Computed values

Task: estimate the PBEsol result for PbCdSe2 (P3m1, no. 156).
Answer: CBM effective mass 0.34 m_0

Task: estimate the PBEsol result for LuYNi4Si4 (C2/m).
Answer: formation energy per atom -0.91 eV/atom

Task: estimate the PBE result for Ti2TaAg3 (P4/mmm, no. 123).
Answer: near-Fermi-level density of states (DOS, window half-width ≈ 0.2 eV) 0.998 states/eV per atom

Task: estimate the PBEsol result for L10 FeNi (P4/mmm, no. 123).
Answer: near-Fermi-level density of states (DOS, window half-width ≈ 0.2 eV) 0.637 states/eV per atom, ⟨vF⟩ 4.525 10⁵ m/s, spin polarisation near the Fermi level -30.54 % and largest on-site spin moment 2.518 Bohr magnetons
As measured, FeNi (alloy, Fm-3m) has an ordered moment of 2.6 μB (for Fe, neutron diffuse scattering).

Task: estimate the PBE result for Ni2CuSn (P4/mmm, no. 123) (P4/mmm order with 67% unlike pairs).
Answer: formation energy per atom -0.07 eV/atom

Q: What does PBE give for MgCd2SeTe2 (P3m1, no. 156)?
A: The formation energy per atom is -0.66 eV/atom.

Task: estimate the LDA result for InLiO (P4/mmm, no. 123) (+1.6% biaxial strain in the (110) plane, other dimensions held).
Answer: lowest zone-centre optic mode frequency (negative when imaginary) 90.76 cm-1

Task: estimate the LDA (VWN) result for wurtzite AlN (P63mc).
Answer: theoretical VBM–CBM gap 4.36 eV
Measurements on it find a band gap of 6.2 eV (adamantine, 300 K).

Q: What does r2SCAN+D3(BJ) give for Ga5AlN5P (P3m1, no. 156)?
A: The near-Fermi-level density of states (DOS, window half-width ≈ 0.4 eV) is 0.038 states/eV per atom.

Q: What does MACE-MPA-0 (machine-learned potential) give for CoCuNi (P3m1)?
A: The lowest zone-centre optic mode frequency (negative when imaginary) is 105.2 cm-1.

Q: What does LDA give for Ga2Al2N3As (Cm, no. 8)?
A: The shortest center-to-vertex distance in the Al coordination polyhedron is 1.935 Å and the d_max from Al to its first coordination shell is 2.092 Å.

Q: What does PBE give for Pb3Si5C4Ge4 (Pm, no. 6) (remark: doubtful: it includes the strain energy of another functional's geometry)?
A: The formation energy per atom is 0.48 eV/atom.

Task: estimate the PBEsol result for Ga2AlAs3 (Cm, no. 8) (remark: doubtful: it includes the strain energy of another functional's geometry).
Answer: energy measured from that of the Cm ordering with an unlike-pair fraction of 44% -0.703 meV/atom

Q: What does PBE give for In3AlP2As2 (Pmm2, no. 25) (+3% biaxial strain in the (001) plane)?
A: The d_max from In to its first coordination shell is 2.672 Å and the strain perpendicular to the (001) plane is -3.206 %.

Q: What does r2SCAN give for MoWCo4 (F-43m, no. 216) (remark: doubtful)?
A: The total magnetic moment per atom is 1.20 μB/atom.

Q: What does PET-OMAD-S (machine-learned potential) give for Ti (Fm-3m, no. 225)?
A: The cell volume per atom is 16.7 Å^3/atom.
In experiments on Ti (P63/mmc), the volume is 17.66 Å³/atom (diffraction).

Q: What does GFN1-xTB (tight binding) give for ZrWS4 (P-6m2, no. 187) (remark: doubtful: it relaxed to a cell whose proportions differ from the given one's by over 8%)?
A: The theoretical VBM–CBM gap is 0.00 eV.

Q: What does Stillinger-Weber (force field) give for Hg4S3Se (P3m1, no. 156) (on the lattice of Cd4S3Se)?
A: The elastic stiffness c44 is 20.49 GPa, the ν (Hill average) is 0.346, the polycrystalline longitudinal sound velocity is 3.486 km/s, the vt (polycrystal) is 1.692 km/s and the Debye temperature ΘD from the average sound velocity is 192.2 K.

Task: estimate the revPBE result for antiperovskite Fe3GaN (Pm-3m, no. 221) (spins alternating (111) planes) (remark: doubtful: the average over energy may be far from the value at the Fermi level itself, and can even change the other way).
Answer: near-Fermi-level density of states (DOS, window half-width ≈ 0.4 eV) 0.973 states/eV per atom

Task: estimate the SevenNet-0 (machine-learned potential) result for CsNaNiF4 (I4mm, no. 107).
Answer: cell volume per atom 18.2 Å^3/atom

Q: What does PBE give for AgBS2 (I-42d)?
A: The density is 4.648 g cm⁻³, the average nearest-neighbour interatomic distance is 2.107 Å, the lattice parameter a is 5.487 Å, the unit cell dimension c is 8.676 Å and the mean bond length between the Ag site and its 4 nearest neighbours is 2.555 Å.

Q: What does LDA give for NaYAsBr (R3m) (at 2 GPa)?
A: The theoretical VBM–CBM gap is 1.75 eV.

Q: What does PBE+D3(BJ) give for 3R-MoS2 (R3m, no. 160) (+3.6% uniaxial strain along [11-20], other dimensions held)?
A: The strain energy is 14.31 meV/atom and the longitudinal stress in uniaxial tension (+) or compression (−) is 7.339 GPa.

Q: What does PBE give for SnSi3C4 (P-43m, no. 215) (-0.5% biaxial strain in the (111) plane)?
A: The CBM effective mass is 0.57 m_0.